Simulation summary

compound & space group & case & expt. & functional & remark & result \\
\hline
Zn$_4$Pt$_2$Ca$_3$ & C2/m & - & - & r²SCAN & - & main component V$_{zz}$ of the EFG tensor at Pt -16.8 ×10²¹ V/m²; quadrupole asymmetry parameter for platinum 0.40 \\
CuGa3As2Te2 & P-4m2 & Te vacancy & - & HSE06 & - & transition level ε(2-/0) measured from the VBM 0.51 eV; transition level ε(2-/0) measured down from the CBM 0.42 eV \\
Mn2NiSb6 & P-31m & - & - & r²SCAN with spin–orbit coupling & - & Mn orbital moment for magnetization along the c axis 0.021 μ_B; Mn orbital moment for magnetization along [1 −1 0] 0.025 μ_B \\
Ga$_2$ZnFeSr & P4/mmm & - & - & r²SCAN with spin–orbit coupling & - & Fe orbital moment for magnetization along the c axis 0.037 μ_B; orbital magnetic moment of iron with spins along the a axis 0.038 μ_B \\
FrOs2O6 & Fd-3m & - & - & r²SCAN & - & main component V$_{zz}$ of the EFG tensor at Os -11.3 ×10²¹ V/m²; quadrupole asymmetry parameter for osmium 0.24; absolute value of the nuclear quadrupole coupling constant of osmium 235 MHz; highest Os NQR frequency 119 MHz \\
V$_2$ZrNa$_3$S$_6$ & C2/m & - & - & r²SCAN shifted to the HSE06 gap & - & static index of refraction (electronic only) 2.72; n at 589 nm 2.63; double refraction at long wavelengths 0.828; birefringence at 589 nm 0.651; direct-transition absorption onset at α = 1 × 10⁴ cm⁻¹ 1.27 eV \\
WIn$_6$O$_{12}$ & R-3 & Cr$_{In}$, in the growth environment that most promotes this defect & - & r²SCAN with HSE06 band edges & - & charge-state 0 formation energy (E$_F$ at the VB maximum) 0.81 eV \\
CaLa3 & R-3m & - & - & r²SCAN & - & main component V$_{zz}$ of the EFG tensor at Ca -0.90 ×10²¹ V/m²; quadrupole asymmetry parameter for calcium 0.00; absolute value of the nuclear quadrupole coupling constant of calcium 0.891 MHz; highest Ca NQR frequency 0.191 MHz \\
TiSn7O16 & Immm & Nb on Ti's site, in the growth that favours it most & - & r²SCAN with HSE06 band edges & further charges may be stable & defect formation energy at mid-gap -1.21 eV \\
NbTiO$_4$ & I-4m2 & - & - & r²SCAN+U & - & density of electronic states at ε$_F$ 0.22 per eV per atom \\
C15H17N3O3S & P-1 & - & - & r²SCAN+rVV10 shifted to the HSE06 gap & - & Abbe's number 4.4 \\
Sr8RhPdAu2 & No. 10 & - & - & r²SCAN & - & main component V$_{zz}$ of the EFG tensor at Au -3.68 ×10²¹ V/m²; quadrupole asymmetry parameter for gold 0.05; absolute value of the nuclear quadrupole coupling constant of gold 48.7 MHz; highest Au NQR frequency 24.3 MHz \\
CrVC & Fdd2 & - & - & r²SCAN with spin–orbit coupling & - & orbital magnetic moment of chromium with spins along the b axis -0.005 μ_B; Cr orbital moment for magnetization along the c axis -0.004 μ_B \\
CuAgPSe$_4$ & I-4 & - & - & r²SCAN+rVV10 & - & root-mean-square displacement of Ag along one axis at 298 K 0.191 Å; root-mean-square displacement of Cu along one axis at 298 K 0.150 Å; root-mean-square displacement of P along one axis at 298 K 0.126 Å; root-mean-square displacement of Se along one axis at 298 K 0.149 Å \\
VLaO$_4$ & P2$_1$/c & geometry: r2SCAN & optical gap 3.4 eV (roughly, from a Tauc plot that assumes an indirect gap, at room temperature, by diffuse reflectance, on a polycrystal) & G₀W₀@HSE06 & - & computed energy band gap 5.86 eV \\
SrSeO$_4$ & Cmcm & temperature: 300 K & - & r²SCAN & - & a-axis κ$_{ph}$ within one 100 nm crystallite 3.3 W/(m·K); b-axis κ$_{ph}$ within one 100 nm crystallite 3.9 W/(m·K); κ$_L$ ∥ c (within one 100 nm grain) 3.0 W/(m·K) \\
BaHgSe$_2$O$_6$ & R-3 & - & - & r²SCAN & - & absolute value of the nuclear quadrupole coupling constant of mercury 40.7 MHz; highest Hg NQR frequency 20.4 MHz \\
La2PtGa7 & P-4m2 & - & - & r²SCAN & - & main component V$_{zz}$ of the EFG tensor at Pt -12.5 ×10²¹ V/m²; quadrupole asymmetry parameter for platinum 0.00 \\
Ca4NiO6 & R-3c & holes & - & HSE06 with spin–orbit coupling & The holes are so heavy that they may hop rather than move in bands, which the calculation assumes & 900 K Seebeck coefficient when doped to 1e+18 carriers per cubic centimeter 872 uV/K; 900 K Seebeck coefficient when doped to 1e+19 carriers per cubic centimeter 673 uV/K; 900 K Seebeck coefficient when doped to 1e+20 carriers per cubic centimeter 475 uV/K; 900 K Seebeck coefficient when doped to 1e+21 carriers per cubic centimeter 277 uV/K \\
OsCuSr$_2$O$_6$ & I4/m & - & - & r²SCAN+U & - & main component V$_{zz}$ of the EFG tensor at Os -11.0 ×10²¹ V/m²; quadrupole asymmetry parameter for osmium 0.00; absolute value of the nuclear quadrupole coupling constant of osmium 228 MHz; highest Os NQR frequency 114 MHz \\
monoclinic NiCo2Se4 & C2/m & - & - & r²SCAN with spin–orbit coupling & - & orbital magnetic moment of cobalt with spins along the b axis 0.019 μ_B; Ni orbital moment for magnetization along [0.02 0 1] 0.055 μ_B; Co orbital moment for magnetization along [0.02 0 1] 0.012 μ_B \\
Sn$_2$IrNiSr & I-4m2 & - & - & r²SCAN & - & main component V$_{zz}$ of the EFG tensor at Ir -8.76 ×10²¹ V/m²; quadrupole asymmetry parameter for iridium 0.00; absolute value of the nuclear quadrupole coupling constant of iridium 173 MHz; highest Ir NQR frequency 86.5 MHz \\
Co2Ni3 & R-3m & - & Co0.4Ni0.6 (alloy, Fm-3m): magnetic anisotropy constant -0.0074 MJ/m³ (293 K, K1; composition in %) & r²SCAN with spin–orbit coupling & - & magnetic anisotropy constant K 1.02 MJ/m³; magneto-crystalline anisotropy energy E$_{MCA}$ 0.067 meV per magnetic atom; anisotropy field 2.0 T; dimensionless magnetic hardness (κ) 0.89; theoretical maximum energy product 321 kJ/m³ \\
Ti$_2$ZrTe$_4$ & C2/m & - & - & r²SCAN with spin–orbit coupling & - & Zr orbital moment for magnetization along [0.08 0 1] -0.008 μ_B; Ti orbital moment for magnetization along [0.08 0 1] -0.010 μ_B \\
VSb$_2$ & C2/m & - & - & r²SCAN & The state that began with all its spins parallel has lost its moments, and lies 5.8 meV per spin above this order in r2SCAN, which is far less than parallel spins do in the model. So its spins don't follow the model, and none of these values can be relied on & mean spins by Hirshfeld partitioning (V) 0.71 μB \\
Sr4CaMn2O6S2 & P-4m2 & - & - & r²SCAN & - & Curie temperature 76 K; mean-field ordering temperature 141 K; Curie-Weiss temperature θ$_{CW}$ 141 K; energy width of the spin-wave spectrum 38 meV; quadratic spin-wave dispersion coefficient 16 meV Å²; A$_{ex}$ 0.20 pJ/m \\
PuLaLi$_2$Se$_4$ & P2/m & - & - & r²SCAN+rVV10 shifted to the HSE06 gap & - & birefringence at 589 nm 0.326 \\
CsEu2F7 & C2/m & - & - & HSE06 & - & computed energy band gap 5.11 eV \\
Zn$_3$Cu$_2$Ir$_2$ & P-1 & - & - & r²SCAN & - & main component V$_{zz}$ of the EFG tensor at Ir -5.48 ×10²¹ V/m²; quadrupole asymmetry parameter for iridium 0.52; absolute value of the nuclear quadrupole coupling constant of iridium 108 MHz; highest Ir NQR frequency 56.4 MHz \\
Pt$_3$Ni$_6$LaCa$_2$ & R-3m & - & - & r²SCAN with spin–orbit coupling & - & magnetic anisotropy constant K 1.47 MJ/m³; magneto-crystalline anisotropy energy E$_{MCA}$ 0.30 meV per magnetic atom \\
Nb$_2$BaO$_6$ & Pbam & V$_{Nb}$, in the growth environment that most promotes this defect & - & r²SCAN with HSE06 band edges & - & defect formation energy at mid-gap 5.15 eV \\
Ga$_4$AuCu$_3$Y$_2$ & P-4m2 & - & - & r²SCAN & - & main component V$_{zz}$ of the EFG tensor at Au -7.23 ×10²¹ V/m²; quadrupole asymmetry parameter for gold 0.00; absolute value of the nuclear quadrupole coupling constant of gold 95.6 MHz; highest Au NQR frequency 47.8 MHz \\